First-principles data

With PBEsol, we obtain for zinc-blende CdTe in F-43m (+3.38% shear strain between [001] and [110]) (remark: without LO-TO splitting) a highest zone-center phonon frequency of 142 cm-1. Measurements on unstrained CdTe (F-43m) find a highest zone-centre phonon of 141 cm⁻¹ (Raman scattering). Calculations on MgCdO2 in R3m (+3.6% (0001) biaxial strain) with PBEsol (remark: without LO-TO splitting) yield a highest zone-center phonon frequency of 524 cm-1. Calculations on IrNiCu in P3m1 with optB88-vdW yield a net magnetic moment of 0.21 μB/atom. With r2SCAN, we obtain for Y5Ge in C2/m a computed band gap of 0.00 eV.